Formula  Space group  System  Theory  Remark  Result  measured
Sn₂Pb₈Se₅Te₅  P1, no. 1  Sb incorporated on the Te sublattice (site 2 of 5), 1-in-10 replacement  AK13  -  theoretical widest gap near the Fermi level 0.979 eV; theoretical gap between filled and empty levels 0.000 eV  -
Al₈PAs₅Sb₂  Pm, no. 6  neutral P antisite on the As site (site 5 of 5), supercell size: 48 atoms  HSE06 hybrid DFT  -  theoretical widest gap near the Fermi level 1.469 eV; theoretical gap between filled and empty levels 1.469 eV  -
Bi₆Ca₄O₁₃  Pm, no. 6  -  DD-PBE0  -  theoretical widest gap near the Fermi level 3.423 eV; theoretical gap between filled and empty levels 3.423 eV  Bi6Ca4O13 (Amm2): band gap 2.82 eV (powder, diffuse reflectance)
Au₃NiKC₆N₆  P312, no. 149  neutral N antisite on the C site, supercell size: 34 atoms  r²SCAN+rVV10  -  theoretical widest gap near the Fermi level 1.279 eV; theoretical gap between filled and empty levels 0.654 eV  -
Zn₂CdMg₂O₅  C2, no. 5  Ga incorporated on the Cd sublattice, 1-in-4 replacement  HSE06 hybrid DFT  -  theoretical widest gap near the Fermi level 2.793 eV; theoretical gap between filled and empty levels 0.000 eV  -
PtSnSe₄  C2/m, no. 12  S incorporated on the Se sublattice (next to 2 Pt and 1 Sn), 1-in-24 replacement  r²SCAN+D3(BJ)  -  theoretical widest gap near the Fermi level 0.794 eV; theoretical gap between filled and empty levels 0.794 eV  -
GaSF  -  neutral vacancy on the Ga sublattice in a sheet, supercell size: 48 atoms  HSE06 hybrid DFT  -  theoretical widest gap near the Fermi level 1.730 eV; theoretical gap between filled and empty levels 1.730 eV; net spin moment of the cell 3 μB; largest spin moment on one atom 0.567 μB  -
Pb7SnS6Se2  P2/m  Cl substituting for S (next to 4 Pb and 2 Sn), 1 in 12  HSE06 hybrid DFT  -  theoretical widest gap near the Fermi level 0.659 eV; theoretical gap between filled and empty levels 0.000 eV  -
Zr2N2Se  P63/mmc  Ge substituting for N, 1 in 16  MS-PBEl  -  theoretical widest gap near the Fermi level 0.402 eV; theoretical gap between filled and empty levels 0.000 eV  -
Ag3NO3Se  R3c  Sb substituting for Ag, 1 in 12  r²SCAN+rVV10  -  theoretical widest gap near the Fermi level 0.751 eV; theoretical gap between filled and empty levels 0.215 eV  -
ZrTi2SnSe8  -  neutral Se vacancy (next to 1 Sn and 2 Ti) in a sheet, 24-atom cell  HSEsol  -  theoretical widest gap near the Fermi level 0.972 eV; theoretical gap between filled and empty levels 0.972 eV  -
wolframite indium orthotantalate  P2/c, no. 13  Pt incorporated on the In sublattice, 12.5% Pt doping  HISS  -  theoretical widest gap near the Fermi level 2.931 eV; theoretical gap between filled and empty levels 2.931 eV; net spin moment of the cell 1 μB; largest spin moment on one atom 0.633 μB  -
B20 ruthenium monosilicide  -  -  r2SCAN meta-GGA  -  theoretical widest gap near the Fermi level 0.290 eV; theoretical gap between filled and empty levels 0.290 eV  band gap 0.31 eV (activated resistivity)
CaV₂O₆ (calcium metavanadate)  C2/c, no. 15  Ti incorporated on the vanadium sublattice, 1-in-8 replacement  DD-RSH-CAM  -  theoretical widest gap near the Fermi level 5.534 eV; theoretical gap between filled and empty levels 5.534 eV; net spin moment of the cell 1 μB; largest spin moment on one atom 0.852 μB  -
In3Se2S  P3m1  -  HSE06+D3(BJ)  -  theoretical widest gap near the Fermi level 1.277 eV; theoretical gap between filled and empty levels 1.277 eV  -
InSc₄YN₆  P3m1, no. 156  Cd incorporated on the Sc sublattice (site 3 of 4), 1-in-12 replacement  HSE06 hybrid DFT  -  theoretical widest gap near the Fermi level 1.909 eV; theoretical gap between filled and empty levels 0.000 eV  -
palmierite-type Nb₂Ba₃O₈  R3̄m, no. 166  Sb incorporated on the Nb sublattice, 1-in-4 replacement  HISS  -  theoretical widest gap near the Fermi level 6.213 eV; theoretical gap between filled and empty levels 6.213 eV  -
Sn₃O₄ (tritin tetraoxide)  P2₁/c, no. 14  -  r²SCAN-L  -  theoretical widest gap near the Fermi level 2.075 eV; theoretical gap between filled and empty levels 2.075 eV  Sn3O4 (P21/c): band gap 2.46 eV (powder, nanostructure, UV-vis diffuse reflectance)
Zn₅CdMg₂O₈  R3m, no. 160  neutral native Cd interstitial, supercell size: 48 atoms  RS-DDH  -  theoretical widest gap near the Fermi level 2.182 eV; theoretical gap between filled and empty levels 2.182 eV  -
CdPb₃SSe₃  -  neutral Se antisite on the S site in a sheet, supercell size: 32 atoms  HSE06 hybrid DFT  -  theoretical widest gap near the Fermi level 1.664 eV; theoretical gap between filled and empty levels 1.664 eV  -
Al₇PAs₆  Cm, no. 8  -  HSE06 hybrid DFT  -  theoretical widest gap near the Fermi level 2.111 eV; theoretical gap between filled and empty levels 2.111 eV  -
Sc2InAlN4  R3m  P substituting for N (next to 3 Al and 3 In), 1 in 16  r²SCAN+rVV10  -  theoretical widest gap near the Fermi level 0.985 eV; theoretical gap between filled and empty levels 0.985 eV  -
Cs2IrPdO6  P-3m1  neutral Cs interstitial, 30-atom cell  HSE12s  not the ground state; doubtful  theoretical widest gap near the Fermi level 0.980 eV  -
SiS₂ (silicon(IV) sulfide)  -  Ga incorporated on the Si sublattice in a sheet, 4.17% Ga doping  HSE06 hybrid DFT  -  theoretical widest gap near the Fermi level 1.935 eV; net spin moment of the cell 1 μB; largest spin moment on one atom 0.155 μB  -